* Cu2 Ge1 Hg1 S2 Se2 (Fmm2, No. 42): GW (G₀W₀@HSE06) calculated minimum direct energy gap 1.05 eV, calculated band gap with SOC 1.02 eV, calculated SOC-corrected minimum direct gap 1.04 eV
* Co2 Na3 O6 Pd1 (C2, No. 5): HSE calculated minimum direct energy gap 2.52 eV
* tetragonal scheelite bismuth orthovanadate, with r2SCAN cell and atomic positions: G₀W₀@HSE06 calculated minimum direct energy gap 3.59 eV
* Ag2MgGeTe4 (I-42m): GW (G₀W₀@r2SCAN) calculated minimum direct energy gap 0.96 eV, calculated band gap with SOC 0.78 eV, calculated SOC-corrected minimum direct gap 0.78 eV
* tetragonal CsAuBr3 perovskite (I4/mmm, no. 139), r2SCAN+rVV10 optimized structure: G₀W₀@HSE06 calculated minimum direct energy gap 1.14 eV [observed: optical gap = 1.6 eV (distorted perovskite, optical reflectivity)]
* Am1 K2 O3 (C2/m, No. 12): HSE calculated minimum direct energy gap 2.22 eV
* Ba1 O8 Se1 V2 (Pnma, No. 62), with r2SCAN cell and atomic positions: G₀W₀@r2SCAN calculated minimum direct energy gap 3.45 eV [observed: band gap = 2.13 eV (powder, UV-vis diffuse reflectance)]
* Ag2 S2 Sn1 Te1 (Imm2, No. 44): GW (G₀W₀@r2SCAN) calculated minimum direct energy gap 1.06 eV, calculated band gap with SOC 1.07 eV, calculated SOC-corrected minimum direct gap 1.07 eV
* La2HfO5 (C2/c): GW (G₀W₀@r2SCAN) calculated minimum direct energy gap 5.29 eV, calculated band gap with SOC 5.25 eV, calculated SOC-corrected minimum direct gap 5.28 eV
* I5 Rb6 (C2/m, No. 12): HSE calculated minimum direct energy gap 0.82 eV, calculated band gap with SOC 0.63 eV
* frohbergite (iron ditelluride), with r2SCAN cell and atomic positions: G₀W₀@r2SCAN, plus r2SCAN's shift by spin-orbit coupling calculated minimum direct energy gap 1.16 eV
* ordered CuIn$_{0.5}$Al$_{0.5}$Se$_{0.5}$S$_{1.5}$ (P1, No. 1): GW (G₀W₀@r2SCAN) calculated minimum direct energy gap 1.87 eV, calculated band gap with SOC 1.87 eV, calculated SOC-corrected minimum direct gap 1.87 eV
* Ag2 Cd1 Ge1 S4 (I$\bar{4}$2m, No. 121): GW (G₀W₀@r2SCAN) calculated minimum direct energy gap 1.89 eV, calculated band gap with SOC 1.86 eV, calculated SOC-corrected minimum direct gap 1.86 eV [observed: Ag2 Cd1 Ge1 S4 (orthorhombic, Pna2_1, Pna21): band gap = 2.32 eV]
* Cd1 Cu2 Ge1 Se2 Te2 (C2, No. 5): GW (G₀W₀@HSE06) calculated minimum direct energy gap 1.00 eV, calculated band gap with SOC 0.95 eV, calculated SOC-corrected minimum direct gap 0.95 eV
* Ag1 Cu2 P1 S4 (Pmn2$_1$, No. 31): GW (G₀W₀@r2SCAN) calculated minimum direct energy gap 2.51 eV, calculated band gap with SOC 2.39 eV, calculated SOC-corrected minimum direct gap 2.50 eV
* K3 O8 Ti1 V2 (C2/m, No. 12): HSE calculated minimum direct energy gap 1.60 eV
* Co3CrS4 (Cm): r²SCAN calculated minimum direct energy gap 0.36 eV
* Ba3 O9 Rh2 Y1 (P$\bar{3}$m1, No. 164): HSE calculated minimum direct energy gap 0.60 eV
* Cs2AgSbCl6 double perovskite (Fm-3m), on the r2SCAN+rVV10 structure: G₀W₀@r2SCAN, plus r2SCAN's shift by spin-orbit coupling calculated minimum direct energy gap 3.91 eV
* Cs2U2O7 (C2/m): GW (G₀W₀@r2SCAN) calculated minimum direct energy gap 3.72 eV, calculated band gap with SOC 3.19 eV, calculated SOC-corrected minimum direct gap 3.19 eV
* SnSb3(PO4)4 (Pm): HSE calculated minimum direct energy gap 1.90 eV, calculated band gap with SOC 1.88 eV
* ordered Ba$_{0.6}$Sr$_{0.4}$TiO$_3$ (C2/m, No. 12), with r2SCAN cell and atomic positions: G₀W₀@HSE06 calculated minimum direct energy gap 3.71 eV [observed: Ba0.6Sr0.4TiO3 (alloy, Pm-3m): smallest direct gap = 3.55 eV (film, optical transmission)]
* half-Heusler DyNiSb, with r2SCAN cell and atomic positions: G₀W₀@PBE (remark: 4f levels left out) calculated minimum direct energy gap 1.34 eV
* Cu1 P3 Si2 (Imm2, No. 44): GW (G₀W₀@HSE06) calculated minimum direct energy gap 0.52 eV
* Ba2 Ce1 F8 K1 (I$\bar{4}$m2, No. 119): HSE calculated minimum direct energy gap 4.78 eV
* Ag2 Cu1 P1 Te4 (I$\bar{4}$, No. 82): GW (G₀W₀@HSE06) calculated minimum direct energy gap 0.71 eV
* K2 Mg1 O12 Os3 (R$\bar{3}$m, No. 166): HSE calculated minimum direct energy gap 0.60 eV
* Ba4RhCl3 (P2/c): r2SCAN+rVV10 calculated minimum direct energy gap 0.18 eV
* pyrite-type ruthenium diselenide: GW (G₀W₀@r2SCAN) calculated minimum direct energy gap 1.00 eV, calculated band gap with SOC 0.73 eV, calculated SOC-corrected minimum direct gap 0.93 eV [observed: optical gap = 1.0 eV (298 K)]
* Ag$_2$W$_2$O$_7$ (silver pyrotungstate) (P$\bar{1}$, No. 2): GW (G₀W₀@r2SCAN) calculated minimum direct energy gap 3.29 eV, calculated band gap with SOC 3.21 eV, calculated SOC-corrected minimum direct gap 3.26 eV
* ordered CuGaTe$_{1.5}$S$_{0.5}$ (C2, No. 5): GW (G₀W₀@r2SCAN) calculated minimum direct energy gap 1.48 eV, calculated band gap with SOC 1.39 eV, calculated SOC-corrected minimum direct gap 1.39 eV
* Ag2 Ge1 Hg1 S4 (I$\bar{4}$2m, No. 121): GW (G₀W₀@r2SCAN) calculated minimum direct energy gap 1.33 eV, calculated band gap with SOC 1.31 eV, calculated SOC-corrected minimum direct gap 1.31 eV